PET-MAD-S 1.6 (machine-learned potential) predicts that PdCoOS in R3m (ε_biax = +1% in the (11-20) plane) has a volume of 12.8 Å³ per atom.
PET-OMAD-S (machine-learned potential) gives zirconium germanate in Pmn21 (ε_biax = +3% in the (100) plane) a volume of 11.5 Å³ per atom. Experiment gives unstrained ZrGeO4 (I41/a) a volume of 10.41 Å³/atom (diffraction).
rev-vdW-DF2 predicts that Bi3Sb3Se4S2 in P3m1 has a volume of 28.0 Å³ per atom.
PBE+D4 predicts that wurtzite indium arsenide has a volume of 28.5 Å³ per atom. In experiments on InAs (F-43m), the volume is 27.79 Å³/atom (diffraction).
PW91 predicts that TiWCN in R3m has a volume of 10.3 Å³ per atom.
DFT (PBEsol) gives NbTaCSi in R3m (at 10 GPa) a volume of 13.3 Å³ per atom.
GFN1-xTB (tight binding) gives ordered W0.5Mo0.5SSe in Pm (remark: doubtful: it relaxed to a cell whose proportions differ from the given one's by over 8%) a volume of 18.3 Å³ per atom.
DFT (r2SCAN) gives IrSn2 in Fm-3m (pressurized to 3 GPa) a volume of 21.1 Å³ per atom. Experiment gives IrSn2 (Fm-3m) at ambient pressure a volume of 21.22 Å³/atom (diffraction).
PET-OMat-S (machine-learned potential) predicts that ZnMn3Te4 in P-3m1 has a volume of 23.5 Å³ per atom.
PET-MAD-S 1.6+D3(BJ) (machine-learned potential) predicts that M'-YTaO4 in P2/c (+1% biaxial strain in the (100) plane) has a volume of 12.3 Å³ per atom. In the lab, unstrained YTaO4 (P2/c) shows a volume of 12.22 Å³/atom (diffraction).
DFT-LDA gives In8Te2Se3S3 in P3m1 a volume of 28.3 Å³ per atom.
PW91 gives Y4Pd4AlBi in P4/m (uniaxial [100] strain of -3%) a volume of 22.1 Å³ per atom.
MACE-MPA-0 (machine-learned potential) predicts that PbCdSeTe in R3m (pressurized to 3 GPa) has a volume of 27.6 Å³ per atom.
PET-OMat-S+D3(BJ) (machine-learned potential) gives KCuH3 in I4/mcm (-2.4% uniaxial strain along [110]) a volume of 11.0 Å³ per atom.
DFT (PBE) predicts that ordered Ga0.5Al0.5N in P3m1 has a volume of 11.2 Å³ per atom.
optB88-vdW gives YReOs2Si2 in Cmmm a volume of 16.7 Å³ per atom.
optB88-vdW gives Ag2HgIn2S5 in P3m1 a volume of 27.2 Å³ per atom.
DFT (r2SCAN) predicts that HfGe3O8 in Cmmm has a volume of 10.1 Å³ per atom.
DFT (r2SCAN) gives Cd4ZnHgTe6 in Pm (uniaxial [010] strain of +1.5%) a volume of 34.3 Å³ per atom.
DFT-LDA predicts that SbVTe4 in P-6m2 has a volume of 26.3 Å³ per atom.
PET-OMat-S (machine-learned potential) gives Ta4NbHfC4 in C2/m a volume of 13.2 Å³ per atom.
r2SCAN+rVV10 predicts that boron nitride in P-6m2 has a volume of 8.8 Å³ per atom. When BN (F-43m) is measured, the volume is 5.91 Å³/atom (diffraction).
SevenNet-0 (machine-learned potential) predicts that ordered Al0.5In1.5O3 in R3 has a volume of 12.0 Å³ per atom.
PET-OMAD-S (machine-learned potential) gives Nb2AsP in Cm (+1% uniaxial strain along [100]) a volume of 16.5 Å³ per atom.
rev-vdW-DF2 predicts that ordered SnW0.5Mo0.5Se4 in Imm2 (uniaxial [001] strain of -2.4%) has a volume of 22.8 Å³ per atom.
PET-OMAD-S (machine-learned potential) gives Pt2Mo-type VNi2 in Immm (uniaxial [100] strain of +1.5%) a volume of 11.0 Å³ per atom. As measured, unstrained VNi2 (Immm) has a volume of 11.57 Å³/atom (diffraction).
DFT (PBE) gives ferroelectric sodium nitrite (uniaxial [010] strain of -1%) a volume of 13.9 Å³ per atom. Experimentally, unstrained NaNO2 (Imm2) has a volume of 13.83 Å³/atom (diffraction).
PBE+D3(BJ) predicts that In4TeSe2S in P3m1 has a volume of 29.9 Å³ per atom.
DFT (r2SCAN) gives ordered Hg0.5Zn0.5Te in P3m1 a volume of 31.8 Å³ per atom.
PET-OMat-S (machine-learned potential) gives Fe3Co3Pb2C2 in P-4m2 a volume of 11.9 Å³ per atom.
SevenNet-l3i5 (machine-learned potential) predicts that Hf3SnO8 in P-43m has a volume of 11.3 Å³ per atom.
rigid-ion Morse (force field) predicts that MgZn2O3 in P3m1 has a volume of 11.8 Å³ per atom.